Q: What does HSE03 give for stannous oxide (SnO) (space group Pmn2_1, No. 31) (-1% equibiaxial strain in (010))?
A: The calculated energy band gap is 1.91 eV.
Experimentally, unstrained SnO (P4/nmm) has a band gap of 0.7 eV (indirect, approximate).

Q: What does PBEsol give for Lu2FeCoC2 (space group Pmmm) (+1.2% biaxial strain in the (100) plane)?
A: The calculated energy band gap is 0.00 eV.

Task: estimate the r²SCAN result for LuY2LaO6 (space group Pm, No. 6) (applied [001]–[010] shear of +6.75%).
Answer: calculated energy band gap 4.45 eV

Task: estimate the PBE result for YScN2 (space group P4/mmm, No. 123) (remark: doubtful: so small a gap may close between the k-points).
Answer: calculated energy band gap 0.07 eV

Task: estimate the WC result for aluminium nitride (AlN) (uniaxial strain ε = +1.2% along [11-20]).
Answer: calculated energy band gap 3.89 eV
Experimentally, unstrained AlN (2H, P63mc) has a band gap of 6.05 eV (direct).

Q: What does PBE give for MgSO4 (space group Cmcm)?
A: The calculated energy band gap is 5.80 eV.

Q: What does PBE give for orthorhombic lanthanum orthotantalate (-1.5% equibiaxial strain in (001))?
A: The calculated energy band gap is 3.56 eV.

Task: estimate the rev-vdW-DF2 result for CuGeO2 (space group Cmc21) (on the lattice of SnGeO2).
Answer: calculated energy band gap 0.00 eV

Task: estimate the HSE06@PBE result for SnCdO2 (space group P4mm, No. 99).
Answer: calculated energy band gap 1.13 eV

Q: What does HSE06@PBE give for cubic lanthanum(III) oxide (space group Ia-3, No. 206) (+2.4% equibiaxial strain in (111))?
A: The calculated energy band gap is 5.12 eV.
When La2O3 (C-form, Ia-3) is measured, the optical gap is 5.6 eV (film, onset of strong absorption, UV absorption edge).

Task: estimate the HSE03 result for YAgCs2F6 (space group Fm-3m, No. 225).
Answer: calculated energy band gap 4.99 eV

Task: estimate the HSE06@PBE result for GeSi3O8 (space group C2/m, No. 12) (-1% equibiaxial strain in (100)).
Answer: calculated energy band gap 6.13 eV

Task: estimate the HSE06@PBE result for NbTaMgO6 (space group P-42_1m, No. 113).
Answer: calculated energy band gap 4.34 eV

Task: estimate the PBE result for NiPdW2 (space group Pmmm, No. 47).
Answer: calculated energy band gap 0.00 eV

Task: estimate the optB88-vdW result for baddeleyite-type hafnium dioxide (-3% strain along [001], no Poisson relaxation).
Answer: calculated energy band gap 4.28 eV
Measurements on unstrained HfO2 (P21/c) find a band gap of 5.9 eV.

Q: What does GW (G0W0@PBEsol) give for FeSi-type RuSi (space group P213) (remark: doubtful: the step to a band edge, which was taken from another method's bands, may not hold here)?
A: The calculated energy band gap is 0.32 eV.
Experiment gives it a band gap of 0.31 eV (activated resistivity).